Calculated properties

| Formula | Space group | System | Functional | Remark | Result | experiment |
|---|---|---|---|---|---|---|
| ScAlO₃ | R3̄, no. 148 | - | HSE06+BSE | - | Eb (lowest direct exciton) 0.922 eV; lowest optically allowed excitonic transition energy 5.499 eV; n at 589 nm including e–h interaction 2.018 | - |
| BCl₃ | P6₃/m, no. 176 | under 4 GPa | PBEsol+D3(BJ) | - | computed Eg^dir 4.140 eV | - |
| HfIn₃N₄ | Pm3̄m, no. 221 | ε_biax = +1.6% in the (110) plane, all other strains zero | SCAN+rVV10 | - | near-Fermi-level density of states (DOS, window half-width ≈ 0.2 eV) 0.266 states/eV per atom; total energy per atom referenced to zero strain 6.094 meV/atom; half-trace of the in-plane stress tensor (compression negative) 5.952 GPa | - |
| RhCdAuZn₃ | I4/mmm, no. 139 | - | r²SCAN+SOC | - | heat of formation -0.24 eV atom⁻¹ | - |
| ordered Hg₀.₇₅Zn₀.₂₅Se₀.₅Te₀.₅ | Amm2, no. 38 | lattice parameters set to Cd₃ZnSe₂Te₂ values | DFT (PBEsol) | - | lowest Γ-point phonon frequency excluding acoustic modes (imaginary reported as negative) 13.36 cm-1 | - |
| 3R-InSe | - | uniaxial strain ε = -3% along [11̄00] | PBEsol+D3(BJ) | - | lowest Γ-point phonon frequency excluding acoustic modes (imaginary reported as negative) 36.55 cm-1 | - |
| PtAuAl₄ | P4/mmm, no. 123 | - | optB88-vdW | doubtful: the k-mesh, or the interpolation on it, may be too coarse | maximum zone-centre vibrational frequency of the computational cell 320.4 cm-1 | - |
| BaSi2 | P4332 | +2% biaxial strain in the (111) plane | hybrid DFT (HSE06) | without LO-TO splitting | top zone-centre optical mode 357 cm-1 | BaSi2 (orthorhombic, Pnma): highest zone-centre phonon = 486 cm⁻¹ (film, Raman microscopy) |
| Ni₃AgN | Pm3̄m, no. 221 | (001) biaxial strain, ε = -3% | TM | - | average volume per atom 10.4 A^3/atom | - |
| MgZn4Se5 | I-4 | - | optB88-vdW | doubtful: it includes the strain energy of another functional's geometry | heat of formation -0.83 eV atom⁻¹ | - |
| Al2Se5 | I4/m | -1% biaxial strain in the (001) plane | PBEsol+D3(BJ)-ATM | - | average volume per atom 21.8 A^3/atom | - |
| Sr₂P₂O₂S₃ | C2/m, no. 12 | - | PBEsol+D3(BJ) | doubtful: it includes the strain energy of another functional's geometry | heat of formation -1.65 eV atom⁻¹ | - |